{"formula": "B6CNa", "sg": "Amm2, orthorhombic", "case": "(001) plane strained biaxially by +3%", "xc": "r2SCAN meta-GGA", "electron band mass [m_0]": 0.35}
{"formula": "indium gallium arsenide In2Ga5As7", "sg": "R3m, rhombohedral", "xc": "DFT (PBEsol)", "V/N [Å3/atom]": 24.3}
{"formula": "W-Co-Al compound W2CoAl3", "sg": "R-3m, rhombohedral", "xc": "RPA@r2SCAN", "E_form [eV atom⁻¹]": -0.20}
{"formula": "FeZnGe2O6", "sg": "R3", "xc": "r2SCAN meta-GGA", "V/N [Å3/atom]": 10.0}
{"formula": "LaFCl2", "sg": "R3m", "case": "at 2 GPa", "xc": "r2SCAN meta-GGA", "computed band gap [eV]": 4.74}
{"formula": "gallium tin bismuth arsenide Ga2Sn4BiAs", "sg": "P1, triclinic", "xc": "DFT-LDA", "remark": "doubtful: it includes the strain energy of another functional's geometry", "energy relative to the ordered I-4 structure [meV/atom]": 6.573}
{"formula": "Mg-In-Sn compound Mg4In3Sn", "sg": "P4/mmm, tetragonal", "case": "keeping the Mg4In3Ga lattice", "xc": "MS1", "remark": "doubtful", "D(E) averaged from about 0.2 eV below to about 0.2 eV above EF [states/eV per atom]": 0.380}
{"formula": "Cs4Au2PBi", "sg": "Amm2", "xc": "r2SCAN meta-GGA", "remark": "doubtful: two programs disagree under PBEsol", "electron band mass [m_0]": 0.50}
{"formula": "magnesium lead mercury telluride MgPb3Hg2Te6", "sg": "C2, monoclinic", "xc": "HSE06 hybrid DFT", "E_form [eV atom⁻¹]": -0.35}
{"formula": "Al3As2Se", "sg": "P-3m1, trigonal", "xc": "r2SCAN meta-GGA", "ρ_calc [g cm⁻³]": 4.585, "average nearest-neighbor distance [Å]": 2.611, "unit-cell parameter a [Å]": 3.755, "cell parameter along the c axis [Å]": 9.186, "average nearest-neighbor distance at the 6-coordinate Al site [Å]": 2.656}
{"formula": "ZrIrSb", "sg": "P-62m", "measured": "ZrIrSb (F-43m): longitudinal speed of sound 4.479 km/s (polycrystal, 97% dense, 295 K, ultrasonic measurement), transverse speed of sound 2.486 km/s (polycrystal, 97% dense, 295 K, ultrasonic measurement), Debye temperature 297 K (polycrystal, 97% dense, from elastic constants, from ultrasonic sound speeds)", "xc": "DFT (PBEsol)", "c44 [GPa]": 68.97, "Hill-averaged Poisson ratio": 0.364, "vL (polycrystal) [km/s]": 4.507, "isotropic aggregate VS [km/s]": 2.082, "Debye temperature ΘD from the average sound velocity [K]": 260.7}
{"formula": "MgSe2Te3Zn4", "sg": "R3m, rhombohedral", "xc": "MACE-MPA-0 (machine-learned potential)", "c44 [GPa]": 15.25, "Hill-averaged Poisson ratio": 0.318, "vL (polycrystal) [km/s]": 3.799, "isotropic aggregate VS [km/s]": 1.963, "Debye temperature ΘD from the average sound velocity [K]": 214.7}
{"formula": "tungsten selenide WSe3", "sg": "P-421m, tetragonal", "xc": "SevenNet-0 (machine-learned potential)", "remark": "doubtful: it includes the strain energy of another functional's geometry", "energy difference ΔE with respect to the P4/mbm phase [meV/atom]": 273.8}
{"formula": "CdPbSTe", "sg": "R3m, rhombohedral", "case": "(0001) plane strained biaxially by +3%", "xc": "HSE06 hybrid DFT", "computed minimum direct band gap [eV]": 1.072, "E_strain [meV/atom]": 12.11, "average in-plane normal stress (+ tensile, − compressive) [GPa]": 2.365}
{"formula": "copper silicide Cu6Si", "sg": "R-3m, rhombohedral", "xc": "HSE06 hybrid DFT", "E_form [eV atom⁻¹]": -0.02}
{"formula": "hafnium gallium fluoride HfGa2F8", "sg": "C2/m, monoclinic", "xc": "r2SCAN meta-GGA", "V/N [Å3/atom]": 13.9}
{"formula": "strontium nickel chloride SrNiCl6", "sg": "R-3, rhombohedral", "xc": "SCAN+rVV10", "E_form [eV atom⁻¹]": -1.41}
{"formula": "MgYIr4", "sg": "F-43m", "xc": "HSE12s", "D(E) averaged from about 0.2 eV below to about 0.2 eV above EF [states/eV per atom]": 0.700}
{"formula": "Mn-Ir-In compound Mn2IrIn", "sg": "F-43m, cubic", "xc": "DFT (PBEsol)", "ρ_calc [g cm⁻³]": 11.71, "average nearest-neighbor distance [Å]": 2.678, "unit-cell parameter a [Å]": 6.184, "average nearest-neighbor distance at the 8-coordinate Ir site [Å]": 2.678}
{"formula": "strontium arsenide Sr3As2", "sg": "R-3c, rhombohedral", "xc": "HSE06 hybrid DFT", "remark": "doubtful: it includes the strain energy of another functional's geometry", "energy difference ΔE with respect to the P-3m1 phase [meV/atom]": 5.48}
{"formula": "C4H5NO4S", "sg": "P-1", "case": "+1.5% biaxial strain in the (001) plane", "measured": "unstrained C4H5NO4S (P-1): volume 10.29 Å³/atom (150 K, diffraction)", "xc": "HSE06+D3", "V/N [Å3/atom]": 10.2}
{"formula": "TiNbSi4", "sg": "F222", "case": "-1.2% uniaxial strain along [010]", "xc": "DFT (PBEsol)", "V/N [Å3/atom]": 14.0}
{"formula": "iron silicide FeSi2", "sg": "I4/mmm, tetragonal", "xc": "HISS", "net spin moment [Bohr magnetons per atom]": 0.66}
{"formula": "lutetium niobium selenide LuNbSe4", "sg": "C2/c, monoclinic", "xc": "r2SCAN meta-GGA", "remark": "doubtful: the gap is so narrow that the bands may be crossed or inverted", "computed band gap [eV]": 0.04}